First-principles data

## PtS2O6F2 in #147
TM results
remark: doubtful: it includes the strain energy of another functional's geometry
ΔE_f: -1.04 eV/atom

## Ba5AuZn4 in #123
PET-MAD-S 1.6 (machine-learned potential) results
Voigt–Reuss–Hill shear modulus: 15.74 GPa
polycrystalline Young's modulus (Hill): 39.71 GPa
elastic constant C11: 46.17 GPa
elastic constant C12: 18.37 GPa
elastic constant C13: 18.61 GPa
elastic constant C33: 45.95 GPa

## C6H11AuCl2S3 in #19, -1% uniaxial strain along [001]
DD-RSH-CAM results
calculated E_g: 6.27 eV

## BaWAs3 in #12
PET-OMat-S (machine-learned potential) results
lowest optical-branch frequency at the BZ center (negative for an imaginary mode): 49.75 cm-1

## BaV2SnO6 in #123
r2SCAN-L results
magnetic moment per atom: 0.20 Bohr magnetons per atom

## MnRhPt6 in I4/mmm
SevenNet-l3i5 (machine-learned potential) results
V/N: 15.3 Å³/atom

## MoW3S8 in #44, -0.5% uniaxial strain along [100]
GFN1-xTB (tight binding) results
calculated minimum vertical band gap: 1.665 eV
expt.: Mo0.25W0.75S2 (alloy, P63/mmc): optical gap 1.9 eV (1 layer, reflectance contrast at room temperature)

## MgZn3Hg2Te6 in C2
DFT-PBEsol results
V/N: 30.9 Å³/atom

## Zr4Ni5Au3Sn4 in #215
DFT-r2SCAN results
V/N: 17.1 Å³/atom

## AuAg4CuSn4 in #6, +2% biaxial strain in the (001) plane
DFT-PBEsol results
E_strain: 3.890 meV per atom
mean in-plane normal stress in the tension-positive convention: 1.472 GPa

## open-framework Si (Si24) in #63, +1.6% uniaxial strain along [001], other dimensions held
GLLB-SC results
calculated minimum vertical band gap: 1.053 eV
expt.: unstrained Si (Cmcm): smallest direct gap 1.51 eV (single crystal, optical absorption)

## W6NiGa in #200, +3.6% biaxial strain in the (110) plane
DFT-r2SCAN results
V/N: 15.7 Å³/atom

## Li2MgY3S6 in C2/m
DFT-PBEsol results
remark: without LO-TO splitting
maximum zone-center phonon frequency (no LO-TO splitting): 298 cm-1

## C6H6In2F2O4 in #2
HSE06+BSE results
lowest direct exciton binding energy: 1.171 eV
optical gap (lowest bright exciton): 3.321 eV
index of refraction at 589 nm (excitons included): 1.927

## EuPd5 in #191, on the lattice of EuNi5
PBEsol+SOC results
magnetic moment per atom: 1.08 Bohr magnetons per atom

## Mg4La2AuAg in #38
DFT-PBEsol results
electronic density of states near the Fermi level (within about 0.4 eV): 0.644 states/eV per atom